First-principles data

When EuSr2I6 (C2/c) is calculated with PBE+U, the unit-cell edge length a is 18.17 Å, the cell length b is 8.266 Å, the lattice parameter c is 11.94 Å and the β (conventional cell) is 113.4 degrees.
When unstrained InTe (I4/mcm) is measured, a = 8.444, c = 7.136 Å and the density is 6.29 g/cm³ (298 K). When tetragonal InTe (I4/mcm) (-0.75% uniaxial strain along [110]) is calculated with DFT (PBE), the unit-cell edge length a is 8.571 Å, the lattice parameter c is 7.207 Å, the D_calc is 6.084 g/cm³, the average nearest-neighbor distance ⟨dNN⟩ is 3.039 Å, the shortest Te–neighbor distance in the first coordination shell is 2.850 Å and the first-shell Te bond distance (max.) is 2.853 Å.
We ran DFT (PBE) on CdO4SiZn (Pmc2_1) (pressurized to 4 GPa) and found that its unit-cell edge length a is 2.859 Å, its cell length b is 5.216 Å, its lattice parameter c is 9.511 Å, its D_calc is 6.319 g/cm³, its average nearest-neighbor distance ⟨dNN⟩ is 1.909 Å and its ⟨dNN⟩ (Si site, 6-fold coordination) is 1.840 Å.
When ordered Hf0.5Ti0.5OS (Cmmm) (pressurized to 16 GPa) is calculated with DFT (PBEsol), the unit-cell edge length a is 6.488 Å, the cell length b is 8.410 Å, the lattice parameter c is 3.054 Å, the D_calc is 6.428 g/cm³, the average nearest-neighbor distance ⟨dNN⟩ is 2.088 Å and the shortest O–neighbor distance in the first coordination shell is 1.942 Å.
When AgAl2Cu (R3m) is calculated with DFT (PBE), the unit-cell edge length a is 2.886 Å, the lattice parameter c is 25.94 Å, the D_calc is 6.001 g/cm³, the average nearest-neighbor distance ⟨dNN⟩ is 2.661 Å, the shortest Cu–neighbor distance in the first coordination shell is 2.548 Å and the first-shell Cu bond distance (max.) is 2.886 Å.
We ran DFT (PBEsol) on NbSi6Ta2 (C222) (-1.2% axial strain in the [010] direction) and found that its unit-cell edge length a is 4.779 Å, its cell length b is 8.164 Å, its lattice parameter c is 6.576 Å, its D_calc is 8.067 g/cm³, its average nearest-neighbor distance ⟨dNN⟩ is 2.568 Å and its shortest Ta–neighbor distance in the first coordination shell is 2.599 Å.
Experiment gives InGaZnO4 (R-3m) a density of 6.1 g/cm³ (single crystal, epitaxial film, X-ray reflectivity). When InGaZnO4 (R3m) (-4.5% uniaxial strain along [0001]) is calculated with DFT (PBEsol), the unit-cell edge length a is 3.371 Å, the lattice parameter c is 24.64 Å, the D_calc is 6.447 g/cm³, the average nearest-neighbor distance ⟨dNN⟩ is 1.962 Å, the shortest O–neighbor distance in the first coordination shell is 1.896 Å and the first-shell O bond distance (max.) is 2.197 Å.
Experimentally, unstrained HfC (cubic, Fm-3m) has a density of 12.76 g/cm³ (theoretical (fully dense)). When HfC (hafnium(IV) carbide) (R3m) ((11-20) plane strained biaxially by -2.4%) is calculated with DFT (PBEsol), the unit-cell edge length a is 3.570 Å, the lattice parameter c is 88.52 Å, the D_calc is 10.38 g/cm³, the average nearest-neighbor distance ⟨dNN⟩ is 2.140 Å, the shortest C–neighbor distance in the first coordination shell is 2.109 Å and the first-shell C bond distance (max.) is 2.187 Å.
When AgAl2CuSc4 (P4/mmm) ((001) plane strained biaxially by +1%) is calculated with DFT-LDA, the unit-cell edge length a is 4.711 Å, the lattice parameter c is 6.570 Å, the D_calc is 4.614 g/cm³, the average nearest-neighbor distance ⟨dNN⟩ is 2.856 Å, the shortest Ag–neighbor distance in the first coordination shell is 2.904 Å and the first-shell Ag bond distance (max.) is 2.904 Å.
When CrNiO3 (R-3) is calculated with PBE+U, the unit-cell edge length a is 5.028 Å and the lattice parameter c is 13.68 Å.
We ran DFT (PBE) on ordered Ge0.5Si0.5O2 (Cmmm) and found that its unit-cell edge length a is 6.126 Å, its cell length b is 6.202 Å, its lattice parameter c is 2.801 Å, its D_calc is 5.141 g/cm³, its average nearest-neighbor distance ⟨dNN⟩ is 1.823 Å and its shortest Si–neighbor distance in the first coordination shell is 1.809 Å.
We ran DFT-LDA on a two-dimensional crystal of Sb2Te3 (antimony tritelluride) and found that its unit-cell edge length a is 4.211 Å, its average nearest-neighbor distance ⟨dNN⟩ is 2.998 Å, its geometric thickness (center to center of the outermost atoms) is 7.319 Å, its shortest Te–neighbor distance in the first coordination shell is 2.967 Å and its first-shell Te bond distance (max.) is 3.123 Å.
We ran r2SCAN meta-GGA on Fe7Mo (P-6m2) (pressurized to 4 GPa) and found that its unit-cell edge length a is 4.961 Å, its lattice parameter c is 3.934 Å, its D_calc is 9.642 g/cm³, its average nearest-neighbor distance ⟨dNN⟩ is 2.398 Å and its ⟨dNN⟩ (Mo site, 12-fold coordination) is 2.480 Å.
When Cu4FN (P-43m) is calculated with DFT (PBEsol), the unit-cell edge length a is 4.321 Å, the D_calc is 5.912 g/cm³ and the average nearest-neighbor distance ⟨dNN⟩ is 1.813 Å.
Experimentally, unstrained ZrN (Fm-3m) has a density of 7.32 g/cm³ (theoretical density). When ZrN (zirconium(III) nitride) (P6_3/mmc) ((0001) plane strained biaxially by +1.6%) is calculated with DFT (PBEsol), the unit-cell edge length a is 3.216 Å, the lattice parameter c is 5.403 Å, the D_calc is 7.222 g/cm³, the average nearest-neighbor distance ⟨dNN⟩ is 2.296 Å, the shortest Zr–neighbor distance in the first coordination shell is 2.296 Å and the first-shell Zr bond distance (max.) is 2.296 Å.
We ran DFT (PBEsol) on Ru3Rh2Al5 (P4/mmm) and found that its unit-cell edge length a is 2.972 Å, its lattice parameter c is 14.88 Å, its D_calc is 8.134 g/cm³, its average nearest-neighbor distance ⟨dNN⟩ is 2.565 Å, its shortest Rh–neighbor distance in the first coordination shell is 2.595 Å and its first-shell Rh bond distance (max.) is 2.595 Å.
When ordered InP0.25As0.75 (Pmm2) is calculated with DFT-LDA, the unit-cell edge length a is 4.219 Å, the cell length b is 8.442 Å, the lattice parameter c is 5.969 Å, the D_calc is 5.584 g/cm³ and the average nearest-neighbor distance ⟨dNN⟩ is 2.566 Å.
When ordered Sn0.5Ge0.25Si0.25O2 (Cmm2) is calculated with DFT (PBEsol), the unit-cell edge length a is 6.407 Å, the cell length b is 6.422 Å, the lattice parameter c is 6.027 Å, the D_calc is 6.241 g/cm³, the average nearest-neighbor distance ⟨dNN⟩ is 1.874 Å and the shortest O–neighbor distance in the first coordination shell is 1.803 Å.
When TiVO4 (Cm) (+1% uniaxial strain along [010]) is calculated with DFT (PBE), the unit-cell edge length a is 12.09 Å, the cell length b is 3.790 Å, the lattice parameter c is 6.520 Å, the D_calc is 3.774 g/cm³, the average nearest-neighbor distance ⟨dNN⟩ is 1.837 Å and the shortest Ti–neighbor distance in the first coordination shell is 1.771 Å.
When Hf2O16Si4SnZr (Immm) ((001) plane strained biaxially by -3.6%) is calculated with DFT (PBE), the unit-cell edge length a is 6.162 Å, the cell length b is 6.331 Å, the lattice parameter c is 12.23 Å, the D_calc is 6.512 g/cm³, the average nearest-neighbor distance ⟨dNN⟩ is 1.828 Å and the shortest Hf–neighbor distance in the first coordination shell is 2.035 Å.
When ordered BiTe0.5Se0.5 (P3m1) ((0001) plane strained biaxially by +2%) is calculated with PBE+D3(BJ), the unit-cell edge length a is 4.410 Å, the lattice parameter c is 22.64 Å, the D_calc is 8.159 g/cm³, the average nearest-neighbor distance ⟨dNN⟩ is 3.035 Å, the shortest Se–neighbor distance in the first coordination shell is 2.922 Å and the first-shell Se bond distance (max.) is 3.135 Å.
When Al3B5N8 (P3m1) is calculated with r2SCAN+D3(BJ), the unit-cell edge length a is 2.624 Å, the lattice parameter c is 27.13 Å, the D_calc is 2.536 g/cm³ and the average nearest-neighbor distance ⟨dNN⟩ is 1.623 Å.
We ran DFT (PBE) on NiZrF6 (Fm-3m) and found that its unit-cell edge length a is 8.073 Å, its D_calc is 3.332 g/cm³ and its average nearest-neighbor distance ⟨dNN⟩ is 2.014 Å.
When AlGa2N3 (P3m1) ((0001) plane strained biaxially by +1.5%) is calculated with DFT (PBEsol), the unit-cell edge length a is 3.206 Å, the lattice parameter c is 15.25 Å, the D_calc is 5.101 g/cm³, the average nearest-neighbor distance ⟨dNN⟩ is 1.933 Å, the shortest Al–neighbor distance in the first coordination shell is 1.898 Å and the first-shell Al bond distance (max.) is 1.934 Å.